formula & space group & method & computed band gap [eV] & observed \\
\hline
Ag2PoI4 & I4/m, No. 87 & HSE06 hybrid DFT & 2.28 & - \\
AgIn(BF4)2 & P-3, No. 147 & r2SCAN meta-GGA & 4.04 & - \\
MnSc7Cl12 & R-3 & r2SCAN meta-GGA & 0.00 & - \\
C10H11N3O & Cc, No. 9 & r2SCAN+rVV10 & 2.59 & - \\
CaAgCrF6 & P-31c, No. 163 & HSE06 hybrid DFT & 5.01 & - \\
Ca8MgAg2 & Immm, No. 71 & r2SCAN meta-GGA & 0.00 & - \\
Ac2MgTiS6 & C2/m, No. 12 & HSE06 hybrid DFT & 1.81 & - \\
GdCu(SeO3)2Cl & P-1, No. 2 & HSE06 hybrid DFT & 3.65 & - \\
MgAl2O4 & P3m1 & r2SCAN meta-GGA & 5.49 & - \\
La8Cu3O16 & P-1, No. 2 & HSE06 hybrid DFT & 1.10 & - \\
C14H8Cl4N2OS & P-1, No. 2 & HSE06 hybrid DFT & 3.80 & - \\
NaBNH5 & Pbca, No. 61 & HSE06 hybrid DFT & 5.55 & - \\
Au2PdSn & F-43m, No. 216 & HSE06 hybrid DFT & 0.00 & - \\
La2CoO5 & P1, No. 1 & HSE06 hybrid DFT & 1.69 & - \\
TiMnRuAl & F-43m, No. 216 & HSE06 hybrid DFT & 0.00 & - \\
AgPtF4 & I4/mcm, No. 140 & HSE06 hybrid DFT & 1.43 & - \\
Mg2ZnCrN4 & I-42m, No. 121 & HSE06 hybrid DFT & 1.91 & - \\
Rb2CdNp3O12 & C2/c, No. 15 & HSE06 hybrid DFT & 2.90 & - \\
C6H14N4O4S & C2/c, No. 15 & HSE06 hybrid DFT & 6.43 & - \\
GdCu4Ag & F-43m, No. 216 & r2SCAN meta-GGA & 0.00 & - \\
TaNi9Ge2 & P4/mmm, No. 123 & r2SCAN meta-GGA & 0.00 & - \\
Ta5Ir4Au & P4/mmm & r2SCAN meta-GGA & 0.00 & - \\
Ca3Al11 & Immm, No. 71 & r2SCAN meta-GGA & 0.00 & - \\
Cs3NbF7 & Cm, No. 8 & r2SCAN meta-GGA & 0.61 & - \\
LaThVN4 & Cmcm, No. 63 & r2SCAN meta-GGA & 0.00 & - \\
BaMgPd2In4 & Amm2, No. 38 & r2SCAN meta-GGA & 0.00 & - \\
K3Ce(PO4)2 & P21/m & HSE06 hybrid DFT & 4.83 & - \\
La2YTaO7 & Cmcm, No. 63 & r2SCAN meta-GGA & 3.95 & - \\
Na2CeCdSe4 & P2/m, No. 10 & HSE06 hybrid DFT & 1.49 & - \\
RbNaPu2Cl8 & P2/m, No. 10 & HSE06 hybrid DFT & 3.64 & - \\
TiOF2 & C2221 & HSE06 hybrid DFT & 5.04 & TiOF2 (cubic, Pm-3m): band gap 2.97 eV (powder, UV-Vis diffuse reflectance) \\
PtZn2Ga8 & C2/m, No. 12 & r2SCAN meta-GGA & 0.00 & - \\